HSE06 hybrid DFT predicts that β-O$_2$Pb (space group P4$_2$/mnm) (+0.5% isotropic strain within the (110) plane) has a calculated E$_g$ (direct) of 0.399 eV, a strain energy of 0.894 meV per atom and an average in-plane stress (tensile positive) of 2.042 GPa.

optPBE-vdW gives orthorhombic Cd$_3$MgSeTe$_3$ (space group Pmm2) (+2% strain along [010], no Poisson relaxation) a calculated E$_g$ (direct) of 0.685 eV.

HSE06 hybrid DFT predicts that tetragonal LaO$_4$V (space group P4/nbm) (P = 3 GPa) has a calculated E$_g$ (direct) of 4.106 eV.

r²SCAN+D3(BJ) gives monoclinic Cl$_4$NaOV (space group C2) a calculated E$_g$ (direct) of 1.433 eV.

DFT (PBEsol) gives Zn2SSe (space group P3m1) (+2.25% uniaxial strain along [0001], other dimensions held) a calculated E$_g$ (direct) of 1.307 eV.

HSE06 hybrid DFT gives orthorhombic AlBP$_2$ (space group Pmn2$_1$) (+2.4% [001] uniaxial strain) a calculated E$_g$ (direct) of 1.475 eV.

HSE06 hybrid DFT predicts that cubic Li$_3$NbTe$_4$ (space group P$\bar{4}$3m) has a calculated E$_g$ (direct) of 2.471 eV.

HSE06 hybrid DFT gives monoclinic Ca$_3$O$_4$Zn (space group Pm) a calculated E$_g$ (direct) of 3.694 eV.

PBEsol+D3(BJ) gives AsCuGa2S2 (space group I-4m2, no. 119) (+1% uniaxial strain along [100]) (remark: doubtful: the gap is so narrow that the bands may be crossed or inverted) a calculated E$_g$ (direct) of 0.035 eV.

MS1 predicts that rhombohedral B$_3$Ga$_4$P$_7$ (space group R3m) has a calculated E$_g$ (direct) of 1.661 eV.

HSEsol predicts that Zn2GeO4 (space group I-42m) (on the lattice of Zn2SiO4) has a calculated E$_g$ (direct) of 3.954 eV. Experimentally, unstrained Zn2GeO4 (R-3) has a band gap of 4.4 eV (powder, diffuse reflectance).

SOGGA11-X gives tetragonal AgP$_2$Se$_2$Tl$_3$ (space group P$\bar{4}$m2) (cell parameters taken from AgIn$_3$P$_2$Se$_2$) (remark: doubtful: the run may have ended in a false, metastable or unconverged electronic or spin state) a calculated E$_g$ (direct) of 0.750 eV.